Computed values

ZrSi2 in Cmcm was studied in BEEF-vdW, where its bulk modulus equals 127 GPa.
orthorhombic barium manganese fluoride in Cmc2_1, no. 36 was studied in LAK, Reuss's bound, as under hydrostatic pressure, where its bulk modulus equals 57 GPa.
Within r²SCAN, Reuss's bound, as under hydrostatic pressure, siderite (ferrous carbonate) is found to have a bulk modulus of 116 GPa. As measured, it has a bulk modulus of 123.7 GPa (siderite, isotropic polycrystal average).
Within rev-vdW-DF2, hcp Tm in P63/mmc is found to have a bulk modulus of 48 GPa. In experiments on it, the bulk modulus is 44.4 GPa (300 K).
L12 scandium trialuminide in Pm-3m, no. 221 was studied in r2SCAN, where its bulk modulus equals 94 GPa. Measurements on it find a bulk modulus of 91.5 GPa (L12 ordered cubic, 298 K).
β-brass (CuZn) in Pm-3m, no. 221 was studied in rev-vdW-DF2, where its bulk modulus equals 121 GPa. Experiment gives it a bulk modulus of 116.2 GPa (298 K, adiabatic).
Within vdW-DF3-opt2, rock salt potassium fluoride is found to have a bulk modulus of 34 GPa. As measured, it has a bulk modulus of 31.8 GPa (adiabatic).
rhombohedral bismuth in R-3m, no. 166 was studied in r²SCAN, Reuss's bound, as under hydrostatic pressure, where its bulk modulus equals 25 GPa. When Bi (R-3m) is measured, the bulk modulus is 31.5 GPa (298 K, isothermal).
cyanospinel potassium zinc cyanide was studied in PBE0, where its bulk modulus equals 17 GPa.
cobalt triantimonide skutterudite was studied in BLYP, where its bulk modulus equals 68 GPa. Experiment gives it a bulk modulus of 93 GPa (skutterudite).
Within optB88-vdW, AlO(OH) in Pmn21 is found to have a bulk modulus of 164 GPa. When it is measured, the bulk modulus is 162.9 GPa (single crystal, Brillouin scattering).
Within rVV10, YbAs in Fm-3m is found to have a bulk modulus of 60 GPa. In the lab, YbAs (Fm-3m) shows a bulk modulus of 85 GPa (295 K, synchrotron powder X-ray diffraction under pressure).
hcp Cd in P63/mmc was studied in PBE, where its bulk modulus equals 42 GPa. As measured, it has a bulk modulus of 46.7 GPa (298 K, isothermal).
rock salt cesium hydride was studied in LDA, where its bulk modulus equals 12 GPa. Measurements on it find a bulk modulus of 8 GPa (NaCl structure).
Within PET-OMAD, Reuss's bound at 300 K, on a structure that the potential relaxed and DFT didn't, post-perovskite CaO3Pt is found to have a bulk modulus of 149 GPa.
Within LAK, magnesite (MgCO3) in R-3c is found to have a bulk modulus of 122 GPa. Measurements on it find a bulk modulus of 103 GPa (magnesite).